Computed values

DFT-PBEsol predicts that La6In2N (space group Fm-3m) has an average volume per atom of 28.6 Å3/atom.

DFT (r2SCAN) predicts that CrAl3 (space group P6_3/mmc) (remark: doubtful) has an average volume per atom of 14.9 Å3/atom.

hybrid DFT (HSE06) predicts that Sr8BiSb2AsBr4 (space group Pm) has an average volume per atom of 36.7 Å3/atom.

SevenNet-l3i5 (machine-learned potential) predicts that La2OS2 (space group Cmc2_1) has an average volume per atom of 23.1 Å3/atom.

PET-OMat-S (machine-learned potential) predicts that PdNi2InSb (space group P3m1) has an average volume per atom of 16.9 Å3/atom.

DFT-PBEsol predicts that Co5Ge3 (space group P63/mcm) has an average volume per atom of 11.9 Å3/atom.

DFT (r2SCAN) predicts that Ta4RhSn (space group I422) has an average volume per atom of 18.2 Å3/atom.

hybrid DFT (HSE06) gives ordered Cs2As0.5P2.5 (space group Cm) an average volume per atom of 37.4 Å3/atom.

DFT (r2SCAN) gives YCuHf2N4 (space group Cmcm) an average volume per atom of 12.0 Å3/atom.

DFT-PBEsol predicts that Ga2Al3BSb2As4 (space group Cm) has an average volume per atom of 23.1 Å3/atom.

DFT-PBEsol predicts that GeO2 (space group C2/m) has an average volume per atom of 9.9 Å3/atom. As measured, GeO2 (P42/mnm) has a volume of 9.20 Å³/atom (diffraction).

PET-MAD-S 1.6 (machine-learned potential) gives AgCu2Al4 (space group I4mm) an average volume per atom of 14.6 Å3/atom.